Calculated properties

We ran PBEsol+D3(BJ) on MgCu2F12 in #115 (0.5 GPa) and found that its V/N is 12.3 Å³ per atom.

We ran GFN1-xTB (tight binding) on ordered CuI0.75Cl0.25 in #215 (ε_biax = -0.5% in the (001) plane) and found that its theoretical direct gap Eg,dir is 2.308 eV.

We ran HSE06+D3 on C8H4N2Se2 in #14 (0.5 GPa) and found that its theoretical direct gap Eg,dir is 3.679 eV.

When ordered In0.2Al0.8As0.8Sb0.2 in #119 is calculated with r2SCAN meta-GGA, the optical absorption threshold at 10 per micron is 2.528 eV, the optical reflectance for 589 nm light is 31.85 %, the n(589 nm) is 3.587, the extinction coefficient κ (λ = 589 nm) is 0.117, the n(193 nm) is 1.193 and the extinction coefficient κ (λ = 193 nm) is 2.666.

When K2N2Cl in C2/m is calculated with PET-OMAD-S (machine-learned potential) (remark: without LO-TO splitting), the top zone-centre optical mode is 1906 cm^-1.

When C10H14MgN4O8 in #2 (ε_biax = +0.75% in the (001) plane) is calculated with HSE06+D3, the unit-cell parameter a is 5.295 Å, the lattice parameter b is 7.341 Å, the unit-cell parameter c is 9.462 Å, the crystallographic density Dx is 1.647 g/cm³, the avg. NN distance rNN is 1.140 Å and the minimum first-shell distance around H is 0.973 Å.

We ran HSE06 hybrid DFT on Ag3TlTiS4 in #215 and found that its unit-cell parameter a is 6.195 Å, its crystallographic density Dx is 4.917 g/cm³ and its avg. NN distance rNN is 2.470 Å.

We ran r²SCAN+D3(BJ) on C26H16S2 in #13 and found that its V/N is 10.2 Å³ per atom. When C26H16S2 (P2/c) is measured, the volume is 10.57 Å³/atom (173 K, diffraction).

When V3Co4Ge2Si2 in #71 is calculated with HISS, the V/N is 11.9 Å³ per atom.

We ran DD-r²SCANH on Hg4P6N12O in I-43m and found that its theoretical direct gap Eg,dir is 2.767 eV.

We ran PET-OMat-S (machine-learned potential) on VWO5 in Cm (remark: without LO-TO splitting) and found that its top zone-centre optical mode is 858 cm^-1.

We ran HSE06 hybrid DFT on Co7Ni5 in #25 (uniaxial [001] strain of +2%) (remark: doubtful: the cell isn't fully relaxed) and found that its V/N is 11.9 Å³ per atom.

We ran TASK on Li2InNiF8 in Cmmm (at 6 GPa) and found that its net magnetization is 0.25 μB per atom.

We ran LAK on FePtAl in #194 and found that its net magnetization is 1.04 μB per atom.

When NaHSe in P4mm is calculated with HSE06+D3(BJ), the optical absorption threshold at 10 per micron is 4.513 eV, the optical reflectance for 589 nm light is 8.544 %, the n(589 nm) is 1.826, the extinction coefficient κ (λ = 589 nm) is 0.000, the n(193 nm) is 2.462 and the extinction coefficient κ (λ = 193 nm) is 0.841.

When Ag2CuSiO4 in #82 is calculated with BEEF-vdW, the density of states within about 0.2 eV of the Fermi energy is 0.655 states/eV per atom, the spin polarization near the Fermi level is -88.89 % and the maximum local spin moment is 0.522 μB.

We ran SevenNet-0 (machine-learned potential) on ordered In0.25Ga0.75P0.25Sb0.75 in #156 and found that its formation enthalpy is -0.14 eV atom⁻¹.

We ran rev-vdW-DF2 on ordered PtS1.5Te0.5 in #156 and found that its V/N is 20.2 Å³ per atom.

We ran DD-RSH-CAM on ordered GaSe0.5S0.5 in #10 and found that its theoretical direct gap Eg,dir is 2.554 eV.

When ScTiMn4 in #216 (up-up-down-down spin configuration) is calculated with DFT-LDA (remark: doubtful: it includes the strain energy of another functional's geometry), the ΔE vs. the calculation with initially parallel spins is -2.051 meV per Mn atom.

When Li6AsSb in P-6m2 is calculated with BEEF-vdW, the formation enthalpy is -0.65 eV atom⁻¹.

When YZr2Au4Zn in #166 is calculated with DFT-LDA, the density of states within about 0.2 eV of the Fermi energy is 0.726 states/eV per atom.

When Mn2CuGa in #123 is calculated with PBEsol+SOC, the theoretical VBM–CBM gap is 0.00 eV.

When ordered Ta1.5Nb0.5O3 in #2 (uniaxial [100] strain of +2.4%) is calculated with DFT (PBEsol) (remark: doubtful), the electron effective mass m* is 1.88 m₀.